compound & space group & system & method & result & observed \\
\hline
K4I3Cl & Pm-3m, #221 & - & DFT (PBE) & lattice parameter a 7.034 Å & - \\
In & - & (111)-oriented slab, around 8 Å in thickness & DFT (PBE) & lattice parameter a 5.391 Å; average distance from each atom to its closest neighbor 3.168 Å; geometric thickness (center to center of the outermost atoms) 6.341 Å & - \\
ZrMo2O8 & - & nanosheet & DFT (PBE) & lattice parameter a 5.936 Å; geometric thickness (center to center of the outermost atoms) 6.973 Å & - \\
CdZnTe2 & R3m & - & DFT (PBE) & lattice parameter a 4.519 Å; unit-cell parameter c 22.27 Å; density 5.478 g/cc; average distance from each atom to its closest neighbor 2.726 Å; smallest interatomic separation 2.674 Å & - \\
BiCuSeO & P4/nmm & - & DFT (PBE) & lattice parameter a 3.949 Å; unit-cell parameter c 9.109 Å; density 8.593 g/cc; average distance from each atom to its closest neighbor 2.439 Å; smallest interatomic separation 2.347 Å & a = 3.921, c = 8.913 Å (ZrCuSiAs-type tetragonal, powder, XRD refinement), density 8.9 g/cm³ (298 K, theoretical density from cell) \\
WMo3STe7 & P3m1, #156 & Bi_Mo (site 2 of 3), with 11.1% bismuth & rev-vdW-DF2 & lattice parameter a 3.540 Å; unit-cell parameter c 27.68 Å; average distance from the impurity site to the 6 nearest atoms 3.035 Å; ΔV/V (per-atom volumes) 2.975 % & - \\
In2TeSe & - & As_Te in a sheet, 1/9 substitution & DFT (PBEsol) & lattice parameter a 4.100 Å; geometric thickness (center to center of the outermost atoms) 5.556 Å; average distance from the impurity site to the 3 nearest atoms 2.619 Å; ΔA_atom/A_atom -2.276 % & - \\
Co3Si2 & P-6m2 & - & DFT (PBEsol) & lattice parameter a 3.751 Å; unit-cell parameter c 4.712 Å; density 6.738 g/cc; average distance from each atom to its closest neighbor 2.250 Å; smallest interatomic separation 2.166 Å & - \\
ZrPtSi & Pnma, #62 & Ti_Zr, with 12.5% titanium & DFT (PBE) & lattice parameter a 6.622 Å; b lattice parameter 3.913 Å; unit-cell parameter c 7.579 Å; average distance from the impurity site to the 15 nearest atoms 3.038 Å; ΔV/V (per-atom volumes) -1.095 % & - \\
TaMoS2Te2 & P-6m2 & As substituting for S, 1 in 8 & PBE+D3(BJ) & lattice parameter a 3.405 Å; unit-cell parameter c 12.63 Å; average distance from the impurity site to the 3 nearest atoms 2.597 Å; ΔV/V (per-atom volumes) 0.274 % & - \\
NbMoS4 & Pmma, #51 & Bi_Nb, 1/4 substitution & PBE+D3(BJ) & lattice parameter a 11.85 Å; b lattice parameter 3.290 Å; unit-cell parameter c 5.747 Å; average distance from the impurity site to the 6 nearest atoms 2.653 Å; ΔV/V (per-atom volumes) 4.378 % & - \\
Y2Sc2InN5 & I4/mmm & C substituting for N (next to 1 In, 4 Sc and 1 Y), 10% C & DFT (PBEsol) & lattice parameter a 3.342 Å; unit-cell parameter c 23.17 Å; average distance from the impurity site to the 6 nearest atoms 2.342 Å; ΔV/V (per-atom volumes) 0.943 % & - \\
MgZrRuIn & P4mm, #99 & - & DFT (PBEsol) & lattice parameter a 3.272 Å; unit-cell parameter c 7.008 Å; density 7.337 g/cc; average distance from each atom to its closest neighbor 2.805 Å; smallest interatomic separation 2.706 Å & - \\
Ba2ZrTiO6 & P4/mmm & - & DFT (PBEsol) & lattice parameter a 5.750 Å; unit-cell parameter c 4.102 Å; density 6.240 g/cc; average distance from each atom to its closest neighbor 2.174 Å; mean interatomic distance between barium and its 12 nearest neighbouring atoms 2.884 Å & - \\
In2Si2O7 & C2/m & - & DFT (PBE) & lattice parameter a 6.716 Å; b lattice parameter 8.744 Å; unit-cell parameter c 4.757 Å & a = 6.626, b = 8.604, c = 4.707 Å (single crystal, 300 K, single-crystal X-ray diffraction, on the paper's own axes) \\
FeNiB2 & Pmn21, #31 & C_B (next to 2 B, 3 Fe and 4 Ni), 1/16 substitution & DFT (PBE) & lattice parameter a 2.960 Å; b lattice parameter 5.422 Å; unit-cell parameter c 3.953 Å; average distance from the impurity site to the 9 nearest atoms 2.060 Å; ΔV/V (per-atom volumes) 0.309 % & - \\